Computed values

Compound, Symmetry, Functional, Result, expt.
Co1 F3 He1, "I4/mcm, tetragonal", HSE06 hybrid DFT, heat of formation -1.8 eV/atom, -
ordered MgHf0.5Ti0.5N2, "R-3m, rhombohedral", HSE06 hybrid DFT, total magnetic moment per atom 0.0 μB per atom, -
Li2MgSiO4, Pc, DFT (PBE), atomic volume 11 Å3/atom, Li2MgSiO4 (P21/c): volume = 10.51 Å³/atom (diffraction)
SrMn2O4, C2221, r2SCAN+U+rVV10, density 5.32 g/cm3; ΔE vs. competing phases 33 meV/atom, -